DFT results

We ran PBEsol on La2Be2SiO7 [P-421m] (temperature: 300) and found that its lattice thermal conductivity along c at 300 K by the Boltzmann equation in PBEsol is 8.07 W/(m K).

When the (211) facet of Be₇B₃ (beryllium boride) [Im-3m] is calculated with r²SCAN, the surface energy is 1.11 J/m².

We ran r²SCAN on perovskite-type ScRh₃B and found that its bulk modulus is 214 GPa.

When Th3Pd5-type Er₃Si₅ is calculated with r2SCAN+rVV10, the highest plasma frequency is 3.72 eV and the ratio of the highest to the middle plasma frequency is 1.1.

We ran r²SCAN on GdLu₃O₆ (gadolinium lutetium oxide) [Ia-3] and found that its volume is 14.3 Å³ per atom.

We ran r2SCAN+U on Cu₃ZnO₄ (copper zinc oxide) [P-43n] and found that its largest atomic moment is 0.63 μB, its magnetisation is 0.00 T and its lead of parallel spins over the best other order is -18 meV per magnetic atom.

When HfSnO₄ (hafnium tin oxide) [Pmmm] is calculated with r²SCAN, the shear modulus is 103 GPa and the Young's modulus is 267 GPa.

We ran PBEsol on the (111) facet of MoTc₂Si (molybdenum technetium silicide) [P4/mmm] and found that its work function is 4.37 eV.

We ran rev-vdW-DF2 on Bi2 I1 P1 Te1 [R3m] and found that its density is 7.20 g/cm³ and its energy above competing phases is 51 meV/atom.

We ran r²SCAN on MnCoRhGa intermetallic [F-43m] and found that its density is 9.14 g/cm³, its energy above competing phases is 42 meV/atom, its cohesive energy is 4.49 eV/atom and its states at Fermi level is 0.31 per eV per atom.

We ran r²SCAN on Cd₂SnTe₃ (cadmium tin telluride) [R3m] and found that its volume is 34.9 Å³ per atom.

We ran DD-r2SCANH on NaVO₃ (sodium vanadium oxide) [R-3] and found that its theoretical band gap is 4.86 eV. In experiments on NaVO3 (C2/c), the band gap is 3.1 eV (powder, 295 K, diffuse reflectance).

When Cd1 O1 S1 Sr1 [P6₃mc] is calculated with r²SCAN, the shear modulus is 27 GPa and the Young's modulus is 70 GPa.

We ran r²SCAN on VCrPdAu intermetallic [I-4m2] and found that its volume is 15.2 Å³ per atom.

We ran r²SCAN on WRe8C [Pmn21] and found that its net magnetic moment is 0.00 μB per atom.

We ran r²SCAN on the (10-1) facet of Li₂Ti₅N₇ (lithium titanium nitride) [C2/m] and found that its work function is 3.16 eV.

We ran r²SCAN on the (0001) surface of Mg2ZnN2 [R-3m] and found that its surface energy is 0.98 J/m².

When As3 Nb4 Se1 [P-6m2] is calculated with r²SCAN, the shear modulus is 106 GPa and the Young's modulus is 262 GPa.

When the (0001) facet of As9 Ca1 Co5 Fe1 Na2 Ti3 W3 [P31m] (non-spin-polarized) is calculated with r²SCAN (remark: may be polar), the surface energy is 0.83 J/m².

We ran r²SCAN on Li12Mg3Si4 [I-43d] and found that its root-mean-square Fermi velocity is 3.77 10⁵ m/s, its plasma frequency along a is 1.39 eV, its plasma frequency along b is 1.39 eV and its plasma frequency along c is 1.39 eV.

When Be₂CrTe₃ (beryllium chromium telluride) [P4₂/mmc] is calculated with r²SCAN, the net magnetic moment is 0.00 μB per atom.

When K₃PtIn intermetallic [P-3m1] is calculated with r²SCAN, the net magnetic moment is 0.00 μB per atom.

When Zr₈S (zirconium sulfide) [P6₃/mcm] is calculated with r²SCAN, the largest atomic moment is 0.59 μB, the magnetisation is 0.00 T, the size of the spin polarisation at Fermi level is 0.00 % and the lead of parallel spins over the best other order is -16 meV per magnetic atom.

When ordered In₀.₅Al₀.₅TeI₀.₅Br₀.₅ [P3m1] is calculated with r²SCAN, the electronic permittivity by r2SCAN is 5.44.